Computed values

According to PET-OMAD-S (machine-learned potential), B2AsSb (P-4m2, tetragonal) has an elastic constant C44 of 101.5 GPa, a Poisson's ratio (Voigt–Reuss–Hill average) of 0.208, an empirical Vickers hardness estimate of 12.54 GPa, a v_L (polycrystal) of 6.233 km s⁻¹, a speed of sound (shear waves, polycrystal) of 3.786 km s⁻¹ and a Debye temperature from elastic wave velocities of 498.0 K. According to PET-MAD-S 1.6 (machine-learned potential), K2GaF5 (P4/mmm) has an elastic constant C44 of 9.93 GPa, a Poisson's ratio (Voigt–Reuss–Hill average) of 0.294, a v_L (polycrystal) of 3.944 km s⁻¹, a speed of sound (shear waves, polycrystal) of 2.129 km s⁻¹ and a Debye temperature from elastic wave velocities of 276.4 K. According to DFT (PBEsol), LiTaIrIn (F-43m, cubic) has an elastic constant C44 of 113.5 GPa, a Poisson's ratio (Voigt–Reuss–Hill average) of 0.300, a v_L (polycrystal) of 4.666 km s⁻¹, a speed of sound (shear waves, polycrystal) of 2.492 km s⁻¹ and a Debye temperature from elastic wave velocities of 332.5 K. According to PET-OMAD-S (machine-learned potential), Li4HgP2 (R-3m, rhombohedral) has an elastic constant C44 of 9.16 GPa and a Poisson's ratio (Voigt–Reuss–Hill average) of 0.252. According to MACE-MPA-0 (machine-learned potential), ZrZnGa2 (P4/mmm, tetragonal) has an elastic constant C44 of 73.99 GPa, a Poisson's ratio (Voigt–Reuss–Hill average) of 0.259, a v_L (polycrystal) of 5.350 km s⁻¹, a speed of sound (shear waves, polycrystal) of 3.051 km s⁻¹ and a Debye temperature from elastic wave velocities of 393.6 K. In experiments on BAs (F-43m), the Debye temperature is 668 K (single crystal, calorimetric, low-temperature heat capacity). In experiments on BAs (cubic, F-43m), the Poisson's ratio is 0.22. At the DFT (PBEsol) level, wurtzite boron monoarsenide shows an elastic constant C44 of 107.0 GPa, a highest Γ-point phonon frequency of the simulation cell of 711.4 cm⁻¹, a Poisson's ratio (Voigt–Reuss–Hill average) of 0.149, a v_L (polycrystal) of 7.751 km s⁻¹, a speed of sound (shear waves, polycrystal) of 4.980 km s⁻¹ and a Debye temperature from elastic wave velocities of 681.9 K. According to DFT (PBEsol), Cd5HgSe4Te2 (P3m1) has an elastic constant C44 of 11.89 GPa, a Poisson's ratio (Voigt–Reuss–Hill average) of 0.368, a v_L (polycrystal) of 3.273 km s⁻¹, a speed of sound (shear waves, polycrystal) of 1.496 km s⁻¹ and a Debye temperature from elastic wave velocities of 161.2 K. According to PET-OMat-S (machine-learned potential), Ru6ZnSi (P4/mmm, tetragonal) has an elastic constant C44 of 103.8 GPa, a Poisson's ratio (Voigt–Reuss–Hill average) of 0.367, a v_L (polycrystal) of 5.653 km s⁻¹, a speed of sound (shear waves, polycrystal) of 2.593 km s⁻¹ and a Debye temperature from elastic wave velocities of 363.9 K. According to PET-MAD-S 1.6 (machine-learned potential), RbNaZn2P2 (P4mm, tetragonal) has an elastic constant C44 of 14.55 GPa, a Poisson's ratio (Voigt–Reuss–Hill average) of 0.237, a v_L (polycrystal) of 3.947 km s⁻¹, a speed of sound (shear waves, polycrystal) of 2.318 km s⁻¹ and a Debye temperature from elastic wave velocities of 270.6 K. According to MACE-MPA-0 (machine-learned potential), Ti2AlO (P63/mmc, hexagonal) has an elastic constant C44 of 111.5 GPa, a Poisson's ratio (Voigt–Reuss–Hill average) of 0.282, a v_L (polycrystal) of 7.938 km s⁻¹, a speed of sound (shear waves, polycrystal) of 4.376 km s⁻¹ and a Debye temperature from elastic wave velocities of 618.9 K. At the PET-OMat-S+D3(BJ) (machine-learned potential) level, Zr3S2Se4 (R3, rhombohedral) shows an elastic constant C44 of 16.14 GPa and a Poisson's ratio (Voigt–Reuss–Hill average) of 0.221. At the Stillinger-Weber (force field) level, Cd3ZnSe3Te (P3m1, trigonal) shows an elastic constant C44 of 27.11 GPa, a Poisson's ratio (Voigt–Reuss–Hill average) of 0.273, a v_L (polycrystal) of 4.022 km s⁻¹, a speed of sound (shear waves, polycrystal) of 2.246 km s⁻¹ and a Debye temperature from elastic wave velocities of 245.6 K. According to MACE-MPA-0 (machine-learned potential), ZrTaAlC (P-6m2, hexagonal) has an elastic constant C44 of 89.63 GPa, a Poisson's ratio (Voigt–Reuss–Hill average) of 0.254, a v_L (polycrystal) of 5.681 km s⁻¹, a speed of sound (shear waves, polycrystal) of 3.261 km s⁻¹ and a Debye temperature from elastic wave velocities of 430.9 K. According to LDA+U, palladium(IV) oxide (P-3m1, trigonal) (remark: doubtful: it relaxed to a cell whose proportions differ from the given one's by over 8%) has an elastic constant C44 of 39.97 GPa and a Poisson's ratio (Voigt–Reuss–Hill average) of 0.257. According to PET-MAD-S 1.6 (machine-learned potential), ZrGa2Al (P4/mmm, tetragonal) has an elastic constant C44 of 51.32 GPa, a Poisson's ratio (Voigt–Reuss–Hill average) of 0.291, a v_L (polycrystal) of 4.524 km s⁻¹, a speed of sound (shear waves, polycrystal) of 2.456 km s⁻¹ and a Debye temperature from elastic wave velocities of 316.6 K. According to PET-OMAD-S (machine-learned potential), Cu3VO3Te (R3m) has an elastic constant C44 of 31.77 GPa, a Poisson's ratio (Voigt–Reuss–Hill average) of 0.301, a v_L (polycrystal) of 3.887 km s⁻¹, a speed of sound (shear waves, polycrystal) of 2.072 km s⁻¹ and a Debye temperature from elastic wave velocities of 273.4 K.